DFT results

We ran DFT-HSE06 on rhombohedral AuRhS2 (#166) and found that its electron effective mass m* is 0.37 m_0.
We ran DFT-r2SCAN on Lu6AlGaN2 (Fm-3m) (on the lattice of Sc6AlGaN2) and found that its near-Fermi-level density of states (DOS, window half-width ≈ 0.2 eV) is 0.302 states/eV per atom.
When orthorhombic Ag4Al (#65) is calculated with DFT-PBEsol, the lowest q = 0 optical phonon frequency ν_opt (minus sign if imaginary) is 57.10 cm^-1.
When SnGeSSe (Pmn21) is calculated with DFT (LDA), the mean atomic volume is 22 Å3/atom.
When monoclinic AgLa2Rh2 (#10) is calculated with r2SCAN+SOC, the near-Fermi-level density of states (DOS, window half-width ≈ 0.2 eV) is 0.522 states/eV per atom.
We ran r2SCAN+rVV10 on SrMg3SnN4 (Cm) and found that its calculated minimum vertical band gap is 1.411 eV.
When orthorhombic BiKLi2 (#59) is calculated with MACE-MPA-0+D3(BJ) (machine-learned potential), the bulk modulus B is 19 GPa.
We ran DFT-PBEsol on tetragonal HfO4Pb2 (#135) and found that its directionally averaged hole effective mass (harmonic mean) is 0.924 m_0, its elastic stiffness constant C11 is 54.23 GPa, its elastic stiffness constant C12 is 54.20 GPa, its elastic stiffness constant C13 is 26.48 GPa and its elastic stiffness constant C33 is 155.0 GPa.
We ran PET-MAD-S 1.6+D3(BJ) (machine-learned potential) on trigonal Ga2O6SnZn (#164) and found that its lowest q = 0 optical phonon frequency ν_opt (minus sign if imaginary) is 37.42 cm^-1, its average lattice thermal conductivity at 300 K is 12.95 W/(m·K), its in-plane (⊥ c) lattice thermal conductivity at 300 K is 18.68 W/(m·K), its lattice thermal conductivity in the c direction at 300 K is 1.502 W/(m·K) and its orientation-averaged phonon thermal conductivity at 300 K for isotopically pure material is 13.38 W/(m·K).
When SnNb2O6 (C2/c) (-3.6% uniaxial strain along [100]) is calculated with DFT-r2SCAN, the unit-cell edge length a is 16.55 angstrom, the b-axis length is 4.957 angstrom, the c-axis lattice parameter is 5.616 angstrom, the density ρ is 5.774 g cm⁻³, the mean nearest-neighbor separation is 1.904 angstrom and the shortest O nearest-neighbour distance is 1.831 angstrom. Experiment gives SnNb2O6 (C2/c) a = 17.12 Å (film, 20 nm, X-ray diffraction, on the paper's own axes).
We ran SG4 on tetragonal CdSb2 (#98) (-0.75% isotropic strain within the (110) plane) and found that its calculated Eg is 0.0 eV.
When tetragonal H2LiNa (#123) is calculated with DFT-PBEsol, the density ρ is 1.192 g cm⁻³, the mean nearest-neighbor separation is 2.227 angstrom, the average nearest-neighbor distance around Li (CN = 6) is 2.233 angstrom and the average nearest-neighbor distance around Na (CN = 6) is 2.233 angstrom.